Calculated properties

[Boltzmann equation in r²SCAN] Al2SiTe [I-42d]: off-diagonal share of the lattice thermal conductivity at room temperature from r2SCAN Boltzmann transport = 0.67 %, ratio of largest to smallest principal lattice thermal conductivity at room temperature from the phonon Boltzmann equation at the r²SCAN level = 1.09, lattice contribution to the thermal conductivity along the least conducting axis at room temperature, calculated by solving the BTE with the r²SCAN functional = 14.81 W/(m K), average phonon broadening relative to mode frequency at room temperature from the BTE with the r2SCAN functional = 0.67 %, κl,avg (300 K, phonon BTE, r2SCAN) = 15.74 W/(m K)
[MPB, on r²SCAN with the gap of HSE06] La3BiO6 [Ibca]: smallest distance between the centers of two waveguides for 532 nm light = 818 nm
[r²SCAN] β-strontium aluminate [P63]: net spin moment = 0.00 μ_B/atom
[r²SCAN] alpha-PbO2-type GeO2 [Pbcn]: crystallographic density Dx = 6.35 g/cm³, energy above the convex hull of competing phases = 36 meV per atom, cohesive energy = 4.97 eV per atom [measured: GeO2 (phase not stated): density = 4.228 g/cm³ (given as specific gravity), cohesive energy = 340.9 kcal/mol (atomization energy per formula unit)]
[PBE0] barium superoxide (Ba(O2)2) [P-1]: computed E_gap = 3.17 eV
[r²SCAN with independent particles and HSE06's gap, at long wavelengths] Cu2BeGeSe4 [I-4]: Δn(ω→0) in the IPA = 0.002, static refractive index in the independent-particle approximation = 2.91
[r²SCAN+rVV10] La3As2O [Pnma]: E_form = -2.23 eV per atom
[HSE06] potassium tritelluride (K2Te3) [Cmc21]: computed E_gap = 1.06 eV
[r²SCAN] Cd2SnSiP4 [I-4]: E_form = -0.23 eV per atom
[r²SCAN+rVV10] PdSO4 [C2/c]: crystallographic density Dx = 4.40 g/cm³, energy above the convex hull of competing phases = 11 meV per atom, cohesive energy = 4.24 eV per atom
[r²SCAN, with independent particles] MgTlIn [P-62m]: optical constant k of the film at 193 nm = 1.62, real part of the film's complex refractive index at 193 nm = 0.25
[LDA] Mo5Cr11 [Pm], (010) surface, non-spin-polarized: surface energy = 3.59 J/m2
[r²SCAN+U] molybdenum(III) oxide (Mo2O3) [R-3c]: modulus of rigidity (G) = 59 GPa, Young's modulus E = 161 GPa
[PBEsol] CaRh2 [Fd-3m]: E_form = -0.37 eV per atom
[r²SCAN] Y2AsO [Pmmn]: resistivity × mean free path (ρλ) = 36.4 10⁻¹⁶ Ω m², minimum ρλ over the transport axes = 16.8 10⁻¹⁶ Ω m², charge-current spin polarization Pj (majority spin positive) = 0.00 %
[r²SCAN+rVV10] tantalum oxynitride (TaON) [C2/m]: V/N = 13.4 A^3/atom [measured: volume = 13.51 Å³/atom (diffraction)]
[phonons alone in r²SCAN, at 300 K] YAgSn [P63mc]: electron mean free path λ (300 K) = 29.8 nm
[HSE06, on the structure from r²SCAN+rVV10, of the electrons alone, at long wavelengths] InAlSb2 [P-4m2]: HSE06-calculated refractive-index anisotropy Δn = 0.003, refractive index n (HSE06) = 3.382
[r²SCAN+rVV10] Cu2HgSiTe2Se2 [C2]: crystallographic density Dx = 6.43 g/cm³, energy above the convex hull of competing phases = 31 meV per atom, cohesive energy = 3.24 eV per atom
[r²SCAN+rVV10] arsenic pentasulfide (As2S5) [P21/c], (110) surface: surface energy = 0.15 J/m2
[r²SCAN+rVV10] GdZnSi3 [Cmmm], (131) surface: surface energy = 0.69 J/m2
[Meep, on r²SCAN+rVV10] CaGaN [P4/nmm]: wire-grid polarizer extinction ratio at 365 nm = 14.3 dB, 365 nm transmittance as a wire-grid polarizer = 69 %
[HSE06] LaCuOS [P4/nmm]: computed smallest direct band-gap energy Eg,dir = 2.89 eV, computed band-gap energy (incl. SOC) = 2.89 eV [measured: band gap = 3.1 eV, band gap = 3.1 eV (ZrCuSiAs type, direct)]
[r²SCAN] Nd3Ni2Ge2 [Pbcm] (remark: 4f levels left out): computed E_gap = 0.00 eV